Q: What does DFT-r2SCAN give for Zr$_2$TeSe (Pmc2$_1$)?
A: The a is 3.695 Å, the b is 6.857 Å, the lattice parameter c is 7.239 Å, the calculated density is 7.045 g/cc and the ⟨d$_{NN}$⟩ is 2.785 Å.

Q: What does DFT-r2SCAN give for Co5Cu2Al7 (P4/mmm) (remark: doubtful: it includes the strain energy of another functional's geometry)?
A: The formation enthalpy is -0.47 eV atom⁻¹.

Q: What does SCAN give for FeB-type manganese monoboride (+0.75% biaxial strain parallel to (010))?
A: The net magnetic moment μ is 1.05 μ_B/atom.
Experimentally, unstrained MnB (Pnma) has a saturation moment per atom of 0.93 μB (VSM).

Q: What does EAM (force field) give for C15 TiCo$_2$?
A: The v$_L$ (polycrystal) is 5.960 km/s, the transverse elastic wave velocity in the polycrystal is 3.108 km/s and the elastic-constant Debye temperature T$_D$ is 439.1 K.

Task: estimate the AM05 result for IrFe$_8$ (I4/mmm).
Answer: mean density of states in a window of roughly ±0.2 eV centred on E$_F$ 1.606 states/eV per atom and max. atomic spin moment m$_s$ 0.000 μB

Q: What does DFT-r2SCAN give for Mo$_4$Rh$_8$Co$_3$Ru (Cm)?
A: The theoretical E$_{gap}$ is 0.00 eV.

Q: What does DFT-PBEsol give for Mg$_2$Pb$_2$S$_2$TeSe (Pm)?
A: The strong-absorption edge at α = 10 × 10⁴ cm⁻¹ is 2.013 eV, the 589 nm reflectivity is 39.22 %, the 589 nm refractive index is 4.153, the 193 nm refractive index is 1.590 and the extinction coefficient at 193 nm is 1.855.

Q: What does DFT-HSE06 give for VNbCo$_6$ (P$\bar{6}$m2) (lattice fixed to that of VCrCo$_6$)?
A: The theoretical E$_{gap}$ is 0.00 eV.